{"compound": "zinc-blende InP", "space_group": "F-43m, cubic", "method": "DFT (PBE)", "remark": "without LO-TO splitting", "highest optical phonon frequency at Γ [cm^-1]": 284, "experimental value": "highest zone-centre phonon 308.2 cm⁻¹ (zincblende, 4.2 K, quoted from earlier work)"}
{"compound": "Sn3Ge2Si", "space_group": "P3m1, trigonal", "method": "MACE-MPA-0 (machine-learned potential)", "remark": "without LO-TO splitting", "highest optical phonon frequency at Γ [cm^-1]": 303}
{"compound": "Bi3GaO6", "space_group": "R3", "method": "MACE-MPA-0+D3(BJ) (machine-learned potential)", "remark": "without LO-TO splitting", "highest optical phonon frequency at Γ [cm^-1]": 564}
{"compound": "Rb2NiTe2", "space_group": "Immm, orthorhombic", "system": "-1% axial strain in the [010] direction", "method": "MACE-MPA-0 (machine-learned potential)", "remark": "without LO-TO splitting", "highest optical phonon frequency at Γ [cm^-1]": 223}
{"compound": "Li6O2ClBr", "space_group": "P4/mmm, tetragonal", "method": "MACE-MPA-0 (machine-learned potential)", "remark": "without LO-TO splitting", "highest optical phonon frequency at Γ [cm^-1]": 533}
{"compound": "SnGe4C", "space_group": "C2", "method": "SevenNet-l3i5 (machine-learned potential)", "remark": "without LO-TO splitting", "highest optical phonon frequency at Γ [cm^-1]": 535}
{"compound": "PbO", "space_group": "P4/nmm, tetragonal", "system": "with the lattice vectors of SnO", "method": "r2SCAN+rVV10", "remark": "without LO-TO splitting", "highest optical phonon frequency at Γ [cm^-1]": 504}
{"compound": "LiBGeO4", "space_group": "I-4, tetragonal", "system": "+4.5% shear, axes [110] and [001]", "method": "DFT (PBE)", "remark": "without LO-TO splitting", "highest optical phonon frequency at Γ [cm^-1]": 914}
{"compound": "Mg3ZnSe4", "space_group": "P-43m, cubic", "method": "r2SCAN meta-GGA", "remark": "without LO-TO splitting", "highest optical phonon frequency at Γ [cm^-1]": 310}
{"compound": "cinnabar-type HgSe", "space_group": "P3_221, trigonal", "method": "PBE+D3(BJ)", "remark": "without LO-TO splitting", "highest optical phonon frequency at Γ [cm^-1]": 205, "experimental value": "HgSe (F-43m): highest zone-centre phonon 133 cm⁻¹ (90 K, Raman scattering)"}
{"compound": "AlIn3P4", "space_group": "P-43m, cubic", "system": "+2% axial strain in the [110] direction", "method": "DFT (PBEsol)", "remark": "without LO-TO splitting", "highest optical phonon frequency at Γ [cm^-1]": 394}
{"compound": "Hf2Nb2CrN5", "space_group": "R3m, rhombohedral", "method": "SevenNet-0 (machine-learned potential)", "remark": "without LO-TO splitting", "highest optical phonon frequency at Γ [cm^-1]": 597}
{"compound": "Cs4WTeO6", "space_group": "P3, trigonal", "method": "PET-OMAD-S (machine-learned potential)", "remark": "without LO-TO splitting", "highest optical phonon frequency at Γ [cm^-1]": 883}
{"compound": "Pb2TiSnO6", "space_group": "Amm2", "method": "DFT (PBE)", "remark": "without LO-TO splitting", "highest optical phonon frequency at Γ [cm^-1]": 754}
{"compound": "InGaAlP3", "space_group": "P3m1, trigonal", "method": "GFN1-xTB (tight binding)", "remark": "without LO-TO splitting", "highest optical phonon frequency at Γ [cm^-1]": 379}
{"compound": "HfZr2TiSi4", "space_group": "Pm, monoclinic", "method": "MACE-MPA-0 (machine-learned potential)", "remark": "without LO-TO splitting", "highest optical phonon frequency at Γ [cm^-1]": 366}
{"compound": "GaBP2", "space_group": "R3m", "system": "-4.5% biaxial strain in the (0001) plane, other dimensions held", "method": "DFT (PBEsol)", "remark": "without LO-TO splitting", "highest optical phonon frequency at Γ [cm^-1]": 752}
{"compound": "BeGa2O4", "space_group": "P2_1/m, monoclinic", "system": "+1.2% biaxial strain parallel to (001)", "method": "DFT (PBE)", "remark": "without LO-TO splitting", "highest optical phonon frequency at Γ [cm^-1]": 808}
{"compound": "CuCd2ZnO4", "space_group": "Pm, monoclinic", "method": "SevenNet-0 (machine-learned potential)", "remark": "without LO-TO splitting", "highest optical phonon frequency at Γ [cm^-1]": 489}
{"compound": "CuAlO2", "space_group": "P3m1, trigonal", "method": "MACE-MPA-0 (machine-learned potential)", "remark": "without LO-TO splitting", "highest optical phonon frequency at Γ [cm^-1]": 786, "experimental value": "CuAlO2 (delafossite, R-3m): highest zone-centre phonon 767 cm⁻¹ (powder, Raman spectroscopy)"}
{"compound": "Pt2Si", "space_group": "I4/mmm", "system": "+1.2% uniaxial strain along [100]", "method": "CHGNet 0.3.0 (machine-learned potential)", "remark": "without LO-TO splitting", "highest optical phonon frequency at Γ [cm^-1]": 212}
{"compound": "wurtzite GaN", "method": "DFT-LDA", "remark": "without LO-TO splitting", "highest optical phonon frequency at Γ [cm^-1]": 720, "experimental value": "highest zone-centre phonon 692 cm⁻¹ (300 K, inelastic x-ray scattering)"}
{"compound": "Si5Ge3", "space_group": "P-43m, cubic", "system": "-0.75% axial strain in the [110] direction", "method": "Tersoff (force field)", "remark": "without LO-TO splitting", "highest optical phonon frequency at Γ [cm^-1]": 502}
{"compound": "theta-TaN", "space_group": "P-6m2", "system": "+1% biaxial strain in the (0001) plane", "method": "r2SCAN meta-GGA", "remark": "without LO-TO splitting", "highest optical phonon frequency at Γ [cm^-1]": 536}